At the PET-OMat-S (machine-learned potential) level, B2Ir2RhSc (space group #65) shows a bulk modulus B0 of 243 GPa.
At the r²SCAN+rVV10 level, Sn2As2Te5 (space group P-3m1) (-2% biaxial strain in the (0001) plane) shows a lattice strain Δd/d0 of the (0001) planes of 2.390 %.
According to DFT-LDA, Fe7MnN2 (space group #139) has a N(E) within ~0.4 eV of EF of 0.956 states/eV per atom, a spin polarisation of the electronic states near the Fermi level of -46.72 % and a largest atomic spin magnetic moment of 3.021 Bohr magnetons.
At the r2SCAN meta-GGA level, LaO6Ra2Sb (space group #148) (remark: doubtful: the cell may not be fully relaxed) shows a computed Eg^dir of 4.648 eV.
According to DFT-LDA, Al3CoNiPt (space group #99) has a computed band-gap energy of 0.00 eV.
According to BEEF-vdW, CoFeNi4 (space group #25) has a net spin moment of 1.15 μB per atom.
At the HSE06 hybrid DFT level, BeS2TeZn2 (space group #44) shows a computed Eg^dir of 2.397 eV.
According to rVV10, As2FeO (space group #26) has a net spin moment of 0.00 μB per atom.
According to r2SCAN meta-GGA, F6SrTi (space group #148) has a one-third of the trace of the high-frequency dielectric tensor of 1.973, a mean long-wavelength refractive index of 1.405 and a birefringence (ne − no) of 0.000.
According to r²SCAN+D3(BJ)-ATM, 8H-CSi (remark: without LO-TO splitting) has a maximum zone-center phonon frequency (no LO-TO splitting) of 973 cm⁻¹. As measured, CSi (3-layer polytype, F-43m) has a highest zone-centre phonon of 795 cm⁻¹ (Raman).
At the r2SCAN meta-GGA level, Bi3O2S4Y (space group #8) shows a formation enthalpy of -1.24 eV per atom.
At the GGA-PBEsol level, Cd3Zn2Te5 (space group I-4m2) shows a hole effective mass (harmonic mean over directions) of 0.153 m0, a Voigt–Reuss–Hill shear modulus of 16.95 GPa, an aggregate Young's modulus Y (VRH) of 45.17 GPa, a C11 of 71.61 GPa and a C12 of 24.38 GPa.